low cristobalite (SiO2) / PBE / formation enthalpy -2.80 eV per atom [experimental value: formation enthalpy = -908.3 kJ/mol, or -3.138 eV/atom (298 K)]
Al3Sn (space group I4/mmm) / PBE+D3(BJ) / formation enthalpy 0.18 eV per atom
In2AlBZrO6 (space group #160) / MACE-MPA-0 (machine-learned potential) / formation enthalpy -2.27 eV per atom
HfZrTiN3 (space group I4mm) / PBE (remark: doubtful: it includes the strain energy of another functional's geometry) / formation enthalpy -1.79 eV per atom